Simulation summary

GaTaO₄ (space group C2/m, No. 12); AK13 (remark: doubtful); hole effective mass mh* harmonically averaged over directions 2.737 m_e
Mg₄S₃Te (space group R3m, No. 160); r2SCAN meta-GGA; conduction-band effective mass 0.27 m_e
AgIn₄ (space group C2/m, No. 12); DFT (PBEsol); electronic density of states near the Fermi level (within about 0.2 eV) 0.394 states/eV per atom; direction-averaged Drude plasma frequency 8.972 eV; orientationally averaged ρλ figure of merit 8.399 10⁻¹⁶ Ω m²
HfSn₃Zr₄N₂ (space group Fmmm, No. 69); DFT (PBEsol); frequency of the lowest Γ-point optical mode (negative values denote imaginary frequencies) -44.45 cm-1
BaAl2O4 (space group P6322), +1.8% shear strain between [1-100] and [0001]; HLE17; calculated Eg 5.59 eV [measured: BaAl2O4 (P63): optical gap = 6.5 eV (roughly, at 10 K, by ultraviolet excitation spectroscopy, on a powder)]
Ca₃TaN₃ (space group Cmcm, No. 63); SCAN (remark: doubtful: it includes the strain energy of another functional's geometry); heat of formation -1.28 eV per atom
Cs₂Ni₂CoS₄ (space group Fmmm, No. 69); r2SCAN meta-GGA; V/N 24.6 Å³ per atom
W2GaC (space group R3m), -1.2% biaxial strain in the (0001) plane; PET-OMAD-S (machine-learned potential) (remark: without LO-TO splitting); highest-frequency Γ mode without LO–TO splitting 685 cm-1
Al3GaGeAs2Se (space group Cm); AK13 (remark: doubtful); hole effective mass mh* harmonically averaged over directions 0.385 m_e
MoSi (space group P4/nmm, No. 129); revTPSS; electronic density of states near the Fermi level (within about 0.2 eV) 0.353 states/eV per atom
V₅Mo (space group P3̄m1, No. 164), +2.4% biaxial strain in the (0001) plane; HISS (remark: doubtful: it relaxed to a cell whose proportions differ from the given one's by over 8%); V/N 13.5 Å³ per atom
Mo₂NiGa (space group F4̄3m, No. 216); DFT-LDA; frequency of the lowest Γ-point optical mode (negative values denote imaginary frequencies) 142.4 cm-1
Cd₄SeTe₃ (space group Cmmm, No. 65); PET-MAD-S 1.6 (machine-learned potential); frequency of the lowest Γ-point optical mode (negative values denote imaginary frequencies) 12.21 cm-1
Hf₃Sn (space group P6₃/mmc, No. 194); SevenNet-l3i5 (machine-learned potential); V/N 21.7 Å³ per atom
Zn₄OS₃ (space group P4̄3m, No. 215); AFQMC; cohesive energy per atom 3.261 eV per atom
YScAl₄ (space group F4̄3m, No. 216); SOGGA (remark: without LO-TO splitting); highest-frequency Γ mode without LO–TO splitting 440 cm-1
ScPt₂Al₃ (space group P6/mmm, No. 191); DFT-LDA; calculated Eg 0.00 eV
InAlN2 (space group R3m); SevenNet-0 (machine-learned potential); V/N 13.3 Å³ per atom
Au₂ZrAl (space group P4/mmm, No. 123); DFT (PBEsol); direction-averaged Drude plasma frequency 6.393 eV; intraband plasma frequency ωp (E ∥ ab) 7.118 eV; ħω_p,c 4.611 eV; orientationally averaged ρλ figure of merit 8.716 10⁻¹⁶ Ω m²; ρλ figure of merit for basal-plane transport 6.991 10⁻¹⁶ Ω m²; out-of-plane (c-axis) ρλ product 17.21 10⁻¹⁶ Ω m²
YAgSe₂ (space group P3m1, No. 156); DFT-LDA; hole effective mass mh* harmonically averaged over directions 0.370 m_e
CaSnCl₄ (space group C2/m, No. 12); DFT-LDA; heat of formation -1.86 eV per atom
HfTeSe (space group C2/m, No. 12), +0.75% biaxial strain in the (100) plane; r²SCAN+D3(BJ); strain energy per atom 1.086 meV/atom; average in-plane normal stress (+ tensile, − compressive) 0.848 GPa
MgP₃ (space group R3̄m, No. 166), on the lattice of AlP3; DFT-LDA; electronic density of states near the Fermi level (within about 0.2 eV) 0.356 states/eV per atom
chalcopyrite BeGeN₂; DFT (PBEsol); bulk elastic modulus 202 GPa
NaPSe₂ (space group R3m, No. 160); DFT (PBEsol) (remark: doubtful: the gap is so narrow that the bands may be inverted); hole effective mass mh* harmonically averaged over directions 0.571 m_e
Y3Al (space group Pm-3m); mBEEF; calculated Eg 0.00 eV
BaZnOTe (space group P3m1); HSE06 hybrid DFT; calculated minimum direct band gap 2.844 eV; hole effective mass mh* harmonically averaged over directions 0.311 m_e
Ta₂GeSi₃ (space group P4mm, No. 99); DFT (PBEsol); orientationally averaged ρλ figure of merit 13.08 10⁻¹⁶ Ω m²; ρλ figure of merit for basal-plane transport 11.93 10⁻¹⁶ Ω m²; out-of-plane (c-axis) ρλ product 16.21 10⁻¹⁶ Ω m²; Poisson's ratio (Voigt–Reuss–Hill average) 0.179; longitudinal sound velocity vl (polycrystalline) 6.297 km/s; S-wave velocity of the polycrystalline material 3.936 km/s
AuNa₃ (space group I4/mmm, No. 139); HSE06 hybrid DFT; calculated Eg 0.00 eV
Pb₂CuZnO₄ (space group P4/mmm, No. 123); DFT (PBEsol) (remark: without LO-TO splitting); highest-frequency Γ mode without LO–TO splitting 742 cm-1
alpha-ThSi2-type LaGe₂ (space group I4₁/amd, No. 141); DFT-LDA; V/N 22.9 Å³ per atom
Ti₂WNi (space group Fm3̄m, No. 225); DFT-LDA; electronic density of states near the Fermi level (within about 0.2 eV) 0.468 states/eV per atom; mean Fermi velocity ⟨vF⟩ 3.214 10⁵ m/s